Calculated properties

MACE-MPA-0 (machine-learned potential) predicts that antifluorite dipotassium telluride ((110) biaxial strain, ε = -1%) has a mean atomic volume of 45.8 Å3/atom. In the lab, unstrained K2Te (Fm-3m) shows a volume of 45.15 Å³/atom (diffraction). GGA-PBEsol gives scandium orthoaluminate (space group R-3c, No. 167) a mean atomic volume of 9.4 Å3/atom. In the lab, ScAlO3 (Pnma) shows a volume of 9.30 Å³/atom (293 K, diffraction). MACE-MPA-0 (machine-learned potential) gives cubic strontium hafnium oxide a mean atomic volume of 14.2 Å3/atom. PET-OMat-S (machine-learned potential) predicts that PtSb4 (space group Ccce) has a mean atomic volume of 25.6 Å3/atom. GGA-PBEsol gives BiCuMg (space group P4/nmm, No. 129) a mean atomic volume of 20.8 Å3/atom. GFN1-xTB (tight binding) gives Sn2GeSi (space group Pmm2, No. 25) (uniaxial strain ∥ [001]: +1%) a mean atomic volume of 27.7 Å3/atom. GGA-PBE predicts that GaCuSSe (space group P3m1, No. 156) ((11-20) biaxial strain, ε = +0.5%) has a mean atomic volume of 21.6 Å3/atom. LDA predicts that GeSn5N8 (space group Pm, No. 6) has a mean atomic volume of 15.3 Å3/atom. LDA gives L12 InAg3 a mean atomic volume of 17.4 Å3/atom. In the lab, InAg3 (Pm-3m) shows a volume of 17.79 Å³/atom (diffraction). PET-OMat-S+D3(BJ) (machine-learned potential) predicts that Ti2Sn2S7Se (space group P3m1) (+0.8% uniaxial strain along [1-100]) has a mean atomic volume of 21.2 Å3/atom. PBE+D3(BJ) predicts that PdAsSe (space group Immm, No. 71) has a mean atomic volume of 17.9 Å3/atom. Experimentally, PdAsSe (P213) has a volume of 18.87 Å³/atom (diffraction). PBE+U predicts that VNi3AsO8 (space group C2/m, No. 12) has a mean atomic volume of 11.0 Å3/atom. SevenNet-l3i5 (machine-learned potential) gives ZrHf4O10 (space group C2/m, No. 12) (at p = 10 GPa) a mean atomic volume of 10.6 Å3/atom. GGA-PBEsol predicts that Li7Mg (space group P-6m2) (remark: doubtful: the k-mesh, or the interpolation on it, may be too coarse) has a mean atomic volume of 20.1 Å3/atom. GGA-PBE predicts that AlIn2Cu3O6 (space group C2/m, No. 12) (at p = 6 GPa) has a mean atomic volume of 12.4 Å3/atom. WC predicts that AlAgPtRu2 (space group I4mm, No. 107) (uniaxial strain ∥ [110]: +3%) has a mean atomic volume of 14.6 Å3/atom.